DFT results

DFT (r2SCAN) gives trigonal YCu<sub>3</sub>Ge<sub>2</sub> (yttrium copper germanide) (P-3m1) a theoretical density of 7.38 g/cc, an energy relative to competing phases of 83 meV per atom, an atomization energy per atom of 4.30 eV atom⁻¹ and a DOS(E<sub>F</sub>) of 0.41 per eV per atom.
r²SCAN+U predicts that NaV4O8 (P41) has a largest atom-resolved magnetic moment of 1.41 μ_B, a magnetization of 0.40 T and an E(lowest non-FM order) − E(FM) of 5 meV per magnetic atom.
DFT (r2SCAN) predicts that CaIrO3-type Al2O3 (Cmcm) has an atomic volume of 8.2 Å³/atom. As measured, Al2O3 (R-3c) has a volume of 8.47 Å³/atom (diffraction).
DFT (r2SCAN) predicts that monoclinic CaFeN<sub>2</sub> (calcium iron nitride) (P2<sub>1</sub>/c) has a theoretical density of 3.99 g/cc, an atomization energy per atom of 4.67 eV atom⁻¹ and a DOS(E<sub>F</sub>) of 0.226 per eV per atom.
r²SCAN+U predicts that the (01-18) surface plane of rhombohedral HgNi<sub>4</sub>O<sub>5</sub> (mercury nickel oxide) (R-3m) has a surface energy of 0.82 J/m2.
PBEsol+DMFT at 600 K with a fixed double counting, paramagnetic gives tetragonal Hf<sub>2</sub>V<sub>3</sub>FeC<sub>2</sub> (hafnium vanadium iron carbide) (P4mm) (double counting: fixed, bands: pbesol, kelvin: 600) a DMFT bandgap E<sub>g</sub> in the PM phase of 0.0 eV, a DMFT mass enhancement 1/Z of 1.51, a γ<sub>DMFT</sub> per f.u. of 21.1 mJ/(mol K²), a DMFT long-time local moment along one axis in the paramagnetic state, maximum over sites of 0.54 μ_B and a max. local √⟨m_z²⟩ (DMFT) of 1.89 μ_B.
DFT (r2SCAN) gives tetragonal Cu<sub>3</sub>Co<sub>2</sub>Se<sub>4</sub> (copper cobalt selenide) (P-42m) a net magnetization of 0.11 μB per atom.
r²SCAN+U predicts that monoclinic AuHfTiO<sub>5</sub> (gold hafnium titanium oxide) (P2<sub>1</sub>/c) has an atomic volume of 12.4 Å³/atom.
the RPA on formation and cohesion (on r²SCAN's orbitals) predicts that ζ-Ta<sub>4</sub>C<sub>3</sub> has a RPA energy of formation ΔE<sub>f</sub> of -0.75 eV atom⁻¹ and a RPA cohesive energy of 8.40 eV atom⁻¹.
r²SCAN+U predicts that rhombohedral Mg<sub>11</sub>V<sub>5</sub>O<sub>16</sub> (magnesium vanadium oxide) (R-3m) has a modulus of elasticity in shear of 126 GPa and a Young's modulus of 305 GPa.
DFT (r2SCAN) predicts that orthorhombic YGaMoO<sub>6</sub> (yttrium gallium molybdenum oxide) (P2<sub>1</sub>2<sub>1</sub>2<sub>1</sub>) has a net magnetization of 0.00 μB per atom.
DFT (r2SCAN) gives cubic LiHfMnH6 (F-43m) a net magnetization of 0.00 μB per atom.